{"formula": "orthorhombic ZnBe15Se8S8", "sg": "#42", "xc": "r2SCANh", "computed SOC-corrected band gap [eV]": 3.41, "theoretical density [g/cc]": 3.53, "decomposition energy (negative if stable) [meV/atom]": 28}
{"formula": "Zr2TaC2", "sg": "C2/c", "xc": "PBEsol", "cell volume per atom [A^3/atom]": 14}
{"formula": "orthorhombic PdAsSe", "sg": "#60", "xc": "HSE06+D3", "computed direct band gap [eV]": 1.23, "computed SOC-corrected band gap [eV]": 1.11, "theoretical density [g/cc]": 7.15, "decomposition energy (negative if stable) [meV/atom]": 17, "experiment": "PdAsSe (kalungaite, Pa-3): density = 7.59 g/cm³ (calculated from X-ray cell, natural mineral)"}
{"formula": "tetragonal SrAg6Ge2", "sg": "#123", "xc": "r2SCAN", "bulk modulus [GPa]": 78}
{"formula": "tetragonal Pd7In", "sg": "#139", "case": "Mg_i center", "xc": "r2SCAN", "voltage for inserting one magnesium atom [V]": -0.68, "relaxation volume of one Mg interstitial [Å³]": 25.1, "difference in total cell magnetic moment (with minus without one interstitial Mg atom) [μ_B]": 0.00}
{"formula": "LaCuSe2", "sg": "P21/c", "case": "(111) surface", "xc": "r2SCAN", "surface formation energy [J m⁻²]": 0.5}
{"formula": "tetragonal AgIn4AlSe8", "sg": "#111", "xc": "r2SCAN+rVV10", "ionisation energy of a hydrogen-like donor [meV]": 19.9, "aB* of a hydrogen-like donor [Å]": 34.2, "static relative permittivity εr screening a point charge": 10.6}
{"formula": "rhombohedral Cu8GaAl7O16", "sg": "#166", "case": "(01-15) surface plane", "xc": "r2SCAN", "surface formation energy [J m⁻²]": 1.5}
{"formula": "tetragonal Ba2Zr6BCl17", "sg": "#87", "xc": "r2SCAN+rVV10", "bulk modulus [GPa]": 25}
{"formula": "orthorhombic MgPt2Ga2", "sg": "#59", "case": "(101) surface plane", "xc": "r2SCAN", "work function Φ [eV]": 4.4}
{"formula": "tetragonal Cr3Pd13", "sg": "#139", "case": "(102) surface plane", "xc": "r2SCAN", "remark": "on (102), S next to Cr and Pd, H to Pd", "r2SCAN activation energy for dissociation of adsorbed H2S [eV]": 0.00, "transition-state energy ETS for dissociative adsorption of H2S (r²SCAN) [eV]": -0.787}
{"formula": "orthorhombic Cr2SnTeO8", "sg": "#65", "xc": "HSE06", "magnetic moment per atom [Bohr magnetons per atom]": 0.0}
{"formula": "triclinic V5C2", "sg": "#2", "case": "spin-unpolarized", "xc": "r2SCAN", "E_f [eV per atom]": -0.4}
{"formula": "MgZr5N6", "sg": "C2/m", "case": "wavelength: 633, thickness: 10", "xc": "r2SCAN, from the optical spectrum", "free-carrier plasma energy [eV]": 5.71}
{"formula": "orthorhombic Cu2CdSiSe4", "sg": "#31", "case": "gap: HSE06, wavelength: 589, thickness: 500", "xc": "r2SCAN with independent particles and HSE06's gap, at long wavelengths", "index of refraction n(λ → ∞) at the independent-particle level": 2.67, "static birefringence Δn (IPA)": 0.056}
{"formula": "trigonal ZrSeS", "sg": "#156", "xc": "G0W0 from r2SCAN", "computed G₀W₀ quasiparticle band gap [eV]": 1.62, "experiment": "ZrSeS (alloy, P-3m1): band gap = 1.32 eV (optical absorption)"}
{"formula": "monoclinic AgCd2GaSe4", "sg": "#8", "xc": "r2SCAN+rVV10", "cell volume per atom [A^3/atom]": 26}
{"formula": "monoclinic Na2AuSb2", "sg": "#12", "xc": "r2SCAN+rVV10", "E_f [eV per atom]": -0.4}
{"formula": "orthorhombic LiInSe2 (lithium indium diselenide)", "sg": "#33", "case": "(010) surface plane, atoms: as cut", "xc": "DD-RSH-CAM, as a correction to r2SCAN", "depth of the valence band maximum below the vacuum level from DD-RSH-CAM [eV]": 6.27, "EA (DD-RSH-CAM) [eV]": 2.97}
{"formula": "orthorhombic Sc7Ni2Te2", "sg": "#44", "xc": "r2SCAN", "theoretical density [g/cc]": 4.82, "decomposition energy (negative if stable) [meV/atom]": 5, "E_coh per atom [eV per atom]": 4.51, "electronic DOS g(EF) [per eV per atom]": 0.74}
{"formula": "hexagonal TcIr", "sg": "#187", "xc": "r2SCAN", "theoretical density [g/cc]": 17.09, "decomposition energy (negative if stable) [meV/atom]": 92, "E_coh per atom [eV per atom]": 6.92, "electronic DOS g(EF) [per eV per atom]": 0.71}
{"formula": "tetragonal LaCo2Ge2", "sg": "#139", "xc": "r2SCAN", "lowest formation energy of an AB + BA antisite defect pair [eV]": 2.12}
{"formula": "Lu5Pt3", "sg": "P63/mcm", "case": "(0001) surface", "xc": "r2SCAN", "surface formation energy [J m⁻²]": 1.1}
{"formula": "alumotantite (aluminum tantalate)", "case": "ion: Cu, by: interstitial, directions: 1", "xc": "a search for hops corrected in HSE06 (with a learned potential, which alone relaxed some or all structures)", "remark": "here with no correction for the supercell's size", "HSE06 diffusion barrier for interstitial copper along the most favourable path [eV]": 1.18}